First-principles data

Q: What does r2SCAN50 give for Fr8ZrTiTe8 (Amm2)?
A: The calculated energy band gap is 4.7 eV.

Task: estimate the MS1 result for Cu4IrNb (F-43m).
Answer: atomic volume 12 Å³ per atom

Task: estimate the rVV10 result for oxammite (C2H10N2O5) (under biaxial strain of +2.4% in the (100) plane, other dimensions fixed).
Answer: average electron effective mass 1.80 m_e

Q: What does r2SCAN give for Pd3Sn4 (C2/m)?
A: The lattice parameter along the a axis is 12.73 Å, the b-axis lattice constant is 4.237 Å, the length of lattice vector c is 5.530 Å, the calculated density is 9.117 g/cm3, the average nearest-neighbour interatomic distance is 2.714 Å and the ∠(a, c) of the conventional cell is 104.2 degrees.

As measured, WNi4 (I4/m) has a volume of 11.67 Å³/atom (diffraction).
Task: estimate the PET-OMat-S (machine-learned potential) result for WNi4 (I4/m).
Answer: atomic volume 12 Å³ per atom

Q: What does HSE06+BSE give for Mg2TeSO8 (P-4m2)?
A: The binding energy of the lowest Q = 0 exciton is 3.563 eV and the lowest dipole-allowed exciton energy is 2.833 eV.

Task: estimate the PET-OMat-S (machine-learned potential) result for ZnPd3Sr2Ge4 (P-4m2) (-1% strain applied along the [001] axis).
Answer: atomic volume 20 Å³ per atom

Q: What does HSE06 give for Ti3Si4C7 (R3m)?
A: The calculated minimum direct band gap is 1.977 eV and the median optical transition energy is 5.013 eV.

Q: What does SevenNet-l3i5 (machine-learned potential) give for BaO4 (C2/c) (remark: doubtful: it relaxed to a cell whose proportions differ from the given one's by over 8%)?
A: The isotropic shear modulus μ (Hill approximation) is 12.09 GPa, the VRH Young's modulus is 32.29 GPa, the ν_H is 0.335, the longitudinal sound speed in the polycrystalline material is 3.357 km/s, the polycrystalline transverse sound velocity is 1.671 km/s and the Debye temperature (elastic) is 224.2 K.

Task: estimate the PBEsol result for ordered Ba3As1.5P0.5 (Cm).
Answer: formation enthalpy -1.0 eV/atom

Q: What does PBEsol give for Sc5AuAg4 (P4/mmm)?
A: The calculated energy band gap is 0.0 eV.

Q: What does CAM-B3LYP give for HfAl2PbO6 (Amm2)?
A: The calculated energy band gap is 7.8 eV.

Task: estimate the PET-MAD-S 1.6 (machine-learned potential) result for HgMg2Se2Te (Cmc21).
Answer: formation enthalpy -1.0 eV/atom

Q: What does r2SCAN give for tristrontium diarsenide (Fdd2)?
A: The average electron effective mass is 0.23 m_e.

Q: What does PBEsol give for ordered Ti0.8Zr0.2Fe (P4/mmm) (at 6 GPa)?
A: The atomic volume is 13 Å³ per atom.

Q: What does r2SCAN give for ordered In0.25Ga0.75P0.25As0.75 (Pmm2) (in the unit cell of InGa3PSb3)?
A: The average nearest-neighbour interatomic distance is 2.589 Å and the average As-site bond length (4 nearest neighbors) is 2.652 Å.